Calculated properties

α-quartz SiO<sub>2</sub>, pressure: 8 GPa by GGA-PBEsol => cell volume per atom 10.9 A^3/atom; vs experimental value: SiO2 (P3221) at ambient pressure: volume = 12.58 Å³/atom (298 K, diffraction)
monoclinic B<sub>2</sub>PN (Cm, #8) by GGA-PBE => theoretical bandgap energy 1.17 eV
zircon-type YAsO<sub>4</sub> by GGA-PBE => cell volume per atom 13.5 A^3/atom; vs experimental value: volume = 12.40 Å³/atom (diffraction)
Pd, pressure: 4 GPa by GGA-PBEsol => a-axis lattice constant 3.851 Å, mass per unit volume 12.38 g/cm³, average nearest-neighbor distance ⟨d<sub>NN</sub>⟩ 2.723 Å, minimum first-shell coordination distance d<sub>min</sub> of Pd 2.723 Å, longest Pd bond length in the first coordination shell 2.723 Å, relative volume change -1.846 %; vs experimental value: Pd (cubic, Fm-3m) at ambient pressure: density = 12.02 g/cm³ (293 K); Pd (fcc, Fm-3m) at ambient pressure: a = 3.89 Å (298 K)
TiSiC2 (P-4m2) by GGA-PBEsol => lowest zone-centre optic mode frequency (negative when imaginary) 137.2 1/cm
rock-salt ScS (Fm-3m), at 8 GPa by r²SCAN => cell volume per atom 16.5 A^3/atom; vs experimental value: ScS (Fm-3m) at ambient pressure: volume = 17.23 Å³/atom (diffraction)
TiNbCN (P4/mmm) by GGA-PBEsol => lowest zone-centre optic mode frequency (negative when imaginary) 236.6 1/cm
rhombohedral NaTlO<sub>2</sub> (R-3m, #166), -1% (0001) biaxial strain by GGA-PBEsol => lowest zone-centre optic mode frequency (negative when imaginary) 135.2 1/cm, mean κ<sub>lat</sub> (T = 300 K) 5.935 W/m-K, phonon thermal conductivity κ<sub>ph</sub> in the plane normal to c at 300 K 6.898 W/m-K, κ<sub>L</sub>,c(300 K) 4.008 W/m-K, direction-averaged lattice contribution to the thermal conductivity at 300 K with every element isotopically pure 5.942 W/m-K
tetragonal Be<sub>2</sub>SeS (P-4m2, #115), (4,4) superlattice by GGA-PBEsol => cell volume per atom 15.5 A^3/atom
B2 ScAg (Pm-3m) by PET-OMAD-S (machine-learned potential) => cell volume per atom 19.3 A^3/atom; vs experimental value: volume = 19.86 Å³/atom (diffraction)
fluorite CaF<sub>2</sub> by revTPSS => formation energy per atom -3.93 eV atom⁻¹; vs experimental value: formation enthalpy = -1219.6 kJ/mol
KTcS4 (I41/a) by B3LYP => theoretical bandgap energy 1.54 eV
cubic YAu<sub>2</sub>Sn (Fm-3m, #225) by LAK => formation energy per atom -0.61 eV atom⁻¹
cubic HfNiGe (F-43m, #216), same cell size and shape as HfNiSn by GGA-PBEsol => highest spin moment of any atom 0.000 μ_B
B2 HfRu (Pm-3m, #221) by LAK => bulk modulus B 193 GPa
tetragonal HfTaC<sub>2</sub> (P4/nmm, #129), (2,2) superlattice by GGA-PBE => cell volume per atom 11.8 A^3/atom
trigonal BeZnS<sub>2</sub> (P3m1, #156), -3% (0001) biaxial strain by PET-MAD-S 1.6 (machine-learned potential) => cell volume per atom 16.2 A^3/atom
fluorite-type AuGa<sub>2</sub> by DFT-LDA => electronic density of states near the Fermi level (within about 0.2 eV) 0.302 states/eV per atom, mean magnitude of the group velocity on the Fermi surface 11.60 10⁵ m/s
CsCl-type ZrRu by GGA-PBEsol => elastic stiffness constant C<sub>44</sub> 68.26 GPa, polycrystalline Poisson's ratio ν (Hill average) 0.313, longitudinal sound velocity v<sub>l</sub> (polycrystalline) 5.755 km/s, transverse wave speed c<sub>T</sub> in a polycrystalline solid 3.002 km/s, Θ<sub>D</sub> (elastic) 389.8 K
CuAu-I GaAlAs<sub>2</sub>, -1.2% (110) biaxial strain by rev-vdW-DF2 => theoretical bandgap energy 0.89 eV
tetragonal HfSnS<sub>4</sub> (I-4, #82) by PET-OMAD-S (machine-learned potential) => bulk modulus B 12 GPa
tetragonal BAlN<sub>2</sub> (P-4m2, #115) by GW (G0W0 from PBE) => theoretical bandgap energy 4.52 eV
antifluorite K<sub>2</sub>Te, +2% (001) biaxial strain by GW (G0W0 from PBEsol) => theoretical bandgap energy 3.57 eV
D022 TiAl3 (I4/mmm) by GGA-PBE => cell volume per atom 15.9 A^3/atom